Calculated properties

Within PBEsol, Sn₆CdZnTe₈ (No. 139) is found to have a computed bandgap of 0.00 eV. Within HSE06+D3, InGa3Se4 (P2/m) is found to have a computed bandgap of 1.66 eV. A (100) slab of RuB₂ (about 10 Å thick, with Fe for the outermost Ru) was studied in HSE06, where its computed bandgap equals 0.00 eV. SrTe2 (C2/c) was studied in HSE06, where its computed bandgap equals 0.74 eV. Within r2SCAN+SOC, the (101) surface of Ta5W (P4/mmm) (12.4 Å film) is found to have a computed bandgap of 0.00 eV. A (101) slab of Al₄PtGe (about 14 Å thick (on the ordered crystal's own axes)) was studied in PBEsol, where its computed bandgap equals 0.00 eV. Within HSE12, Zn₄HgS₃Te₂ (No. 160) is found to have a computed bandgap of 1.24 eV. Within r2SCAN, face-centered cubic Co is found to have a computed bandgap of 0.00 eV. Experiment gives it a band gap of 0 eV (A1, metallic, no gap). The (001) surface of clinopyroxene CaZnGe2O6 (C2/c) (10.5 Å film) was studied in HISS, where its computed bandgap equals 5.29 eV. Ga₅AuTi₆(0 0 1) surface (No. 71) (17.7 Å film) was studied in HISS, where its computed bandgap equals 0.00 eV. Within HSE06, Cu₄Ni₄Pt (No. 139) is found to have a computed bandgap of 0.00 eV. Within HSE12, Cu₆Ag₆RuCo₃ (No. 6) is found to have a computed bandgap of 0.00 eV. Cr2O3 (Immm) was studied in sX-LDA (remark: not the ground state), where its computed bandgap equals 3.79 eV. As measured, Cr2O3 (eskolaite, R-3c) has a band gap of 3.5 eV. Within HSE06, ZnCd₂S₂Te(0 1 0) surface (No. 44) (8.4 Å film) is found to have a computed bandgap of 1.75 eV. Within r2SCAN, Pt₂Sn₂SSe₇ (No. 8) is found to have a computed bandgap of 0.67 eV. ZnYAsO(112̄0) surface (No. 166) (9.8 Å film) was studied in HSE06, where its computed bandgap equals 1.68 eV. When bulk ZnYAsO (P4/nmm) is measured, the band gap is 1.9 eV (optical). Within HSE06, the (110) surface of CsO (Cmce) (15.9 Å film) is found to have a computed bandgap of 1.97 eV. A (110) slab of Co₂Fe₃Mn₂ (about 11 Å thick (on the ordered crystal's own axes)) was studied in HSE06, where its computed bandgap equals 0.00 eV. Within HSE06, InGa3Al2N6 (P31m) is found to have a computed bandgap of 3.38 eV. Within PBEsol+D3, BaB₆(1 1 0) surface (No. 221) (9.0 Å film) is found to have a computed bandgap of 0.00 eV. Within HISS, the (110) surface of InTaO3 (C2/m) (12.5 Å film) is found to have a computed bandgap of 2.50 eV. The (001) surface of θ-CuGa2 (P4/mmm) (11.5 Å film) was studied in HSE06, where its computed bandgap equals 0.00 eV. Within r2SCAN, CuIrMg₃(1 0 0) surface (No. 63) (8.9 Å film) is found to have a computed bandgap of 0.00 eV. Within HSEsol, GaAg₂BaGe(1 0 0) surface (No. 129) (9.1 Å film) is found to have a computed bandgap of 0.00 eV. Ga₂Cu₃Au₆ (No. 2) was studied in LDA, where its computed bandgap equals 0.00 eV. Y₂Fe₂CSn₂ (No. 12) was studied in HSE06, where its computed bandgap equals 0.00 eV. Within HSE06, Cd₄Mg₂YLa (No. 123) is found to have a computed bandgap of 0.00 eV. BiUTe (No. 129) was studied in HSE06, where its computed bandgap equals 0.00 eV. Within PBEsol, ZnCdMgTe₃ (No. 5) is found to have a computed bandgap of 1.23 eV. Within LDA, the (110) surface of VWGeSi3 (P4mm) (4.5 Å film) is found to have a computed bandgap of 0.00 eV. Within HSE06, AlGaB₂P₄(0 1 0) surface (No. 8) (3.5 Å film) is found to have a computed bandgap of 2.28 eV. The (100) surface of Y5Bi4Se (I4/m) (9.7 Å film) was studied in HISS, where its computed bandgap equals 0.00 eV.